Simulation summary

triclinic Cu8ZnCoTa6O24 (space group P1) / r2SCAN+U / maximum magnetic moment on an individual atom 2.61 μB / magnetization 0.00 T / energy gain of the FM state over the most stable alternative spin configuration -4 meV per magnetic atom
orthorhombic LiSrSb (space group Pnma), carriers: electrons / HSE06 with spin-orbit coupling where it matters / conduction-band effective mass 0.41 m_e
GaIrSe3 (space group R3m) / r2SCAN+rVV10 / formation enthalpy -0.50 eV atom⁻¹
CrAlP (space group I4mm) / r2SCAN+rVV10 / calculated density 5.03 g/cm3 / ΔE vs. competing phases 179 meV per atom / atomisation energy per atom 4.01 eV atom⁻¹
Dy2ScAlO6 (space group P21/c) / r2SCAN+rVV10 (remark: 4f moments left out) / magnetic moment per atom 0.00 Bohr magnetons per atom
orthorhombic CaScB3O7 (space group Cmm2) / r2SCAN, of the electrons alone, at long wavelengths / optical anisotropy Δn 0.068 / n 1.860
tetragonal MgAl2SiAs4 (space group I-4), temperature: 300 / r2SCAN+rVV10 / largest eigenvalue of κ_lat (r2SCAN, phonon BTE, T = 300 K) 35.60 W/(m·K) / isotopically pure average lattice thermal conductivity at 300 K (r2SCAN, BTE) 34.25 W/(m·K) / r2SCAN BTE 4ph share of heat-carrying phonon scattering at T = 300 K 11.7 % / κ-weighted median phonon MFP (r2SCAN, BTE, 300 K) 312.3 nm / r2SCAN-BTE κl ∥ a at 300 K 35.60 W/(m·K) / κL along b at 300 K (r2SCAN, phonon BTE) 35.60 W/(m·K)
hexagonal Mg2TiTaWN5 (space group P63mc) / DFT-r2SCAN / width of the hyperbolic energy window 0.94 eV / chroma √(a*² + b*²) 14 / color coordinate L* 68 / CIELAB red–green component -9 / b* color value (+ yellow, − blue) 10 / lowest plasma energy ħω_p over all polarisations 0.56 eV
tetragonal PdPt4S5 (space group P42/m) / DFT-HSE06 / computed Eg 1.52 eV
orthorhombic PtSnSe (space group Pbca) / HSE06 with spin-orbit coupling / computed Eg 0.55 eV
tetragonal NbF4 (space group I4/mmm) / r2SCAN+rVV10 / κ-weighted median phonon MFP (r2SCAN, BTE, 300 K) 4.4 nm / r2SCAN BTE 4ph share of heat-carrying phonon scattering at T = 300 K 31.0 %
tetragonal CdIn2GeN4 (space group I-42m), temperature: 300, grain: 20 / Boltzmann equation in PET-MAD, on a structure that the potential relaxed and DFT didn't / average κL at 300 K (MLIP, BTE) 34.48 W/(m·K) / κL along the highest-κL direction (BTE, MLIP, 300 K) 35.63 W/(m·K) / lattice thermal conductivity along the least conductive direction at 300 K (BTE, machine-learned potential) 32.17 W/(m·K) / ratio of largest to smallest principal lattice thermal conductivity at 300 K from the phonon Boltzmann equation with a machine-learnt potential 1.11 / mean phonon thermal conductivity κph at 300 K for isotopically pure material (Boltzmann transport, machine-learned force field) 36.54 W/(m·K) / MLIP-BTE average phonon linewidth normalized by frequency at 300 K 0.54 %
orthorhombic CdP2 (space group Cmc21), temperature: 300 / r2SCAN+rVV10 / c-axis lattice thermal conductivity at 300 K from the Boltzmann transport equation with r2SCAN 4.73 W/(m·K); vs measured: CdP2 (P43212): thermal conductivity 15 W/(m K) (single crystal, 300 K)
tetragonal Ba2Pd (space group I41/amd) / r2SCAN, from the optical spectrum / conduction-electron plasma energy 2.09 eV
tetragonal NiNb2O6 (space group P42/n) / r2SCAN+U / elastic shear modulus 70 GPa / E 185 GPa
orthorhombic CdZn2Ge3As2P4 (space group Fdd2), (100) surface plane / DFT-r2SCAN / E_surf 0.72 J m-2
HgBe4Te4S (space group R3m) / DFT-r2SCAN / compression modulus 59 GPa
monoclinic Cu2HgSiSe2S2 (space group C2) / DFT-r2SCAN / calculated density 5.77 g/cm3 / ΔE vs. competing phases 21 meV per atom / atomisation energy per atom 3.41 eV atom⁻¹
CdO2 (space group Pnnm) / DFT (LDA) / formation enthalpy -0.76 eV atom⁻¹
γ-Ca2SiO4 / DFT-r2SCAN / formation enthalpy -3.33 eV atom⁻¹; vs measured: formation enthalpy -554 kcal/mol, or -3.432 eV/atom (Ca-olivine)
chalcopyrite-type ZnSiP2, temperature: 300, grain: 20, mass of: Zn, mass: 28.0 / Boltzmann equation in r2SCAN, with Zn's mass set to 28 / share of κ_lat due to interband phonon tunnelling at 300 K (r2SCAN, Boltzmann equation, mass substitution on one element) 0.58 % / 4-phonon to total scattering rate ratio τ_4ph⁻¹/τ_tot⁻¹ for heat-carrying modes with one element's mass rescaled (phonon BTE, r2SCAN, 300 K) 6.1 % / phonon MFP at 50% κL accumulation at 300 K from the r2SCAN BTE with the atomic mass of one element modified 280.3 nm / BTE-calculated LTC along the a axis at 300 K using r2SCAN with one element assigned a different mass 48.38 W/(m·K) / b-axis lattice thermal conductivity at 300 K (BTE, r2SCAN) with the atomic mass of one element changed 48.38 W/(m·K) / lattice thermal conductivity along the c axis at 300 K (BTE, r2SCAN, one element's mass modified) 50.06 W/(m·K)
Ag2PS3 (space group P21/c) / DFT-r2SCAN / volume 21.5 Å3/atom; vs measured: volume 20.92 Å³/atom (diffraction)
orthorhombic Be2GeSiN4 (space group Pmn21), temperature: 300 / DFT-r2SCAN / c-axis lattice thermal conductivity at 300 K from the Boltzmann transport equation with r2SCAN 82.46 W/(m·K)
cubic Ta3V2CrC (space group Fd-3m) / DFT-r2SCAN / calculated density 12.02 g/cm3 / atomisation energy per atom 6.64 eV atom⁻¹ / D(EF) 0.96 per eV per atom